HSE06 run on B1 Ga2 In1 P4 (space group Pm, No. 6), using the InGa₂BAs₄ cell parameters finished: calculated minimum direct band gap = 0.913 eV
HLE17 run on Ga5PAs4 (space group I-4) finished: calculated minimum direct band gap = 0.868 eV; vs measured: Ga5PAs4 (alloy, F-43m): band gap 1.62 eV (300 K)
PBEsol run on cubic BaF₂ (space group Fm3̄m, No. 225), fluorite (C1) input geometry finished: calculated minimum direct band gap = 6.948 eV; vs measured: smallest direct gap 11.0 eV (far-UV reflectance)
GLLB-SC run on Ba1 S4 Sr3 (space group Cmmm, No. 65) finished: calculated minimum direct band gap = 4.783 eV
HSE06 run on Cd2 Mg3 Se5 (space group I4̄m2, No. 119) finished: calculated minimum direct band gap = 2.462 eV
DSH run on Cd1 O3 Sr2 (space group Imm2, No. 44) finished: calculated minimum direct band gap = 4.419 eV
r²SCAN run on Cu2 Ga1 O4 Sc1 (space group P3̄m1, No. 164), under an applied pressure of 8 GPa finished: calculated minimum direct band gap = 2.296 eV
DD-r2SCANH run on Al3 P1 Sb2 (space group Imm2, No. 44), under biaxial strain of +4.5% in the (001) plane finished: calculated minimum direct band gap = 1.535 eV
r²SCAN run on Hg1 S4 Te2 Zn5 (space group R3, No. 146) finished: calculated minimum direct band gap = 0.980 eV
DD-PBE0 run on Ba2 H6 Mg1 (space group P3̄m1, No. 164) finished: calculated minimum direct band gap = 4.531 eV
LDA run on Al1 In1 P1 Sb1 (space group Pmm2, No. 25), -3% (001) biaxial strain, out-of-plane dimension fixed finished: calculated minimum direct band gap = 0.514 eV
PBEsol run on tetragonal HfO₂, under biaxial strain of -3% in the (110) plane finished: calculated minimum direct band gap = 4.447 eV; vs measured: unstrained HfO2 (phase not stated): smallest direct gap 5.9 eV
BLYP run on Ca3 O4 Zn1 (space group Pm, No. 6) finished: calculated minimum direct band gap = 2.141 eV
M11 run on B1 Li1 O2 (space group Cc, No. 9) finished: calculated minimum direct band gap = 12.39 eV; vs measured: B1 Li1 O2 (P21/c): optical gap 7.56 eV (vacuum-UV transmission cutoff)
HSE06 run on K2 Sn1 Sr1 Te4 (space group I4̄2m, No. 121), uniaxially strained by +1.5% along [100], zero transverse strain finished: calculated minimum direct band gap = 1.770 eV
HSE06 run on Lu1 S4 Ta1 (space group C2/c, No. 15) finished: calculated minimum direct band gap = 1.397 eV
HSE06 run on Cs1 In1 O4 Rb1 Tl1 (space group P2/m, No. 10) finished: calculated minimum direct band gap = 2.634 eV
HSE06 run on Au1 La1 Se2 (space group C2/m, No. 12), -3% (001) biaxial strain, out-of-plane dimension fixed finished: calculated minimum direct band gap = 1.914 eV
HISS run on wurtzite ZnO (space group P63mc), +1% uniaxial strain along [1-100], other dimensions held finished: calculated minimum direct band gap = 3.443 eV, strain energy Es = 0.839 meV/atom, tension-positive uniaxial stress = 2.292 GPa; vs measured: unstrained ZnO (wurtzite, P63mc): band gap 3.2 eV
Hartree-Fock+SOC run on Cd2 Hg3 S1 Se4 (space group R3m, No. 160) finished: calculated minimum direct band gap = 5.896 eV
r2SCAN+D3(BJ) run on P1 S1 Y1 Zn1 (space group R3̄m, No. 166) finished: calculated minimum direct band gap = 1.463 eV
HSE06 run on RaAuTeF (space group P4/nmm) finished: calculated minimum direct band gap = 1.268 eV, directionally averaged hole effective mass (harmonic mean) = 0.390 m0
B3LYP run on Mg3ZnO4 (space group Cmmm), +1% biaxial strain in the (001) plane finished: calculated minimum direct band gap = 5.656 eV
HISS run on As3 Be1 Cd1 Sb1 Sn2 (space group Cm, No. 8) finished: calculated minimum direct band gap = 0.674 eV